crystal; space group; case; functional; theoretical E_gap [eV]; expt.
SrPbZrTiO₆; I-4, no. 82; (100) facet, 11.4 Å thick film; HSE06; 3.87; -
wurtzite gallium(III) phosphide; P6₃mc, no. 186; (10-10) facet, 10.1 Å thick film; PBE; 1.47; GaP (wurtzite, P63mc): band gap 2.13 eV (nanostructure, 4 K)
titanic chloride; P2/c, no. 13; -; LDA; 2.22; -
Sn4Ge4SSe5Te2; Pm; -; optB88-vdW; 0.75; -
Ga3SbS4; I4/mmm; (100) surface, 13.5 Å film; LDA; 0.00; -
Sr₄As₂O; I4/mmm, no. 139; -; PBEsol; 1.07; -
Sc2Pt; Pnma; (001) surface, 16.5 Å film; PBE; 0.00; -
CuPt-ordered GaAlAs₂; -; (11-20) facet, 4.0 Å thick film; HSE06@PBE; 2.38; -
CuPt-ordered InGaSb₂; -; -; SCAN; 0.00; Ga0.5In0.5Sb (alloy, F-43m): band gap 0.34 eV
fcc aluminum; -; (111) facet, 9.2 Å thick film; WC; 0.00; bulk Al (Fm-3m): band gap 0 eV (a metal, no gap)
zinc-blende gallium(III) nitride; F-43m, no. 216; (110) facet, 6.4 Å thick film; PBE0@PBE; 3.33; bulk GaN (zincblende, F-43m): band gap 3.3 eV (low temperature)
Ga4AlP2Sb3; P1; -; HSE06@PBE; 1.01; -
2H-CuInO2; P63/mmc; (11-20) surface, 8.4 Å film; r2SCAN+rVV10; 0.46; -
GaAlBAs₃; P3m1, no. 156; (11-20) facet, 7.7 Å thick film; HSE06@PBE; 1.44; -
Na₁₂Au₂CuAgO₈; Amm2, no. 38; -; HSEsol; 2.94; -
tantalum(V) oxide; Cmmm, no. 65; -; PBE; 2.18; Ta2O5 (phase not stated): band gap 4.0 eV